Calculated properties

WHf3 [Immm, No. 71], on the lattice of Ta3W; PET-OMat-S (machine-learned potential); K0: 199 GPa
ordered MgCo5As1.5P0.5 [C2, No. 5]; MACE-MPA-0 (machine-learned potential); K0: 131 GPa
BiLaO3 [C2/m, No. 12]; GGA-PBEsol (remark: doubtful: two programs disagree under PBEsol); average electron effective mass: 0.64 m₀
Ru2Mo [C2/m, No. 12]; r²SCAN; cell volume per atom: 14.2 Å³/atom
ZrCaN2 [P4/nmm, No. 129]; r²SCAN; K0: 122 GPa
ScBiCl6 [R-3, No. 148]; GGA-PBEsol; Debye temperature derived from elastic moduli: 224.1 K
orthorhombic-I zirconium(IV) oxide [Pbca, No. 61], +3% shear strain between [010] and [001]; HSE; calculated energy gap: 5.39 eV; vs experiment: unstrained ZrO2 (P21/c): band gap = 5.5 eV
TiVN2 [R-3m], -0.75% biaxial strain in the (0001) plane; GFN1-xTB (tight binding); E(ε) − E(0): 0.948 meV per atom; mean biaxial stress (tension positive): -3.268 GPa
CoRu6Mo [Cmm2, No. 35]; MACE-MPA-0 (machine-learned potential); Voigt–Reuss–Hill shear modulus: 165.2 GPa; VRH-averaged elastic modulus E: 421.9 GPa; VRH Poisson's ratio: 0.277; isotropic aggregate VP: 6.836 km s⁻¹; transverse wave speed cT in a polycrystalline solid: 3.798 km s⁻¹; Debye temperature derived from elastic moduli: 525.1 K
ordered Sr0.5Ca0.5Te2 [P4/nbm, No. 125]; DFT-LDA (remark: doubtful: it includes the strain energy of another functional's geometry); enthalpy of formation: -1.15 eV atom⁻¹
NiPd2CoSi4 [Pm, No. 6], -2% biaxial strain in the (001) plane; r²SCAN; calculated energy gap: 0.00 eV
Mn2CaP2 [P-3m1, No. 164]; HSE (remark: doubtful: the average over energy may be far from the value at the Fermi level itself, and can even change the other way); D(E) averaged from about 0.2 eV below to about 0.2 eV above EF: 0.274 states/eV per atom
MgGaAlS3Se [Cm]; HSE; density: 3.052 g/cc; mean nearest-neighbour distance: 2.293 angstrom; a-axis length: 10.47 angstrom; cell parameter along the b axis: 7.811 angstrom; c-axis lattice parameter: 7.878 angstrom; β (conventional cell): 90.87 deg
AlGeSb [P-3m1]; DFT-LDA; calculated energy gap: 0.00 eV
In5Ga2PSb6 [R3m], +1% biaxial strain in the (0001) plane; vdW-DF2; E(ε) − E(0): 1.437 meV per atom; mean biaxial stress (tension positive): 0.632 GPa
MnTeO3 [P21/c]; r²SCAN (remark: not the ground state; doubtful); harmonic mean of the directional hole effective masses: 2.939 m₀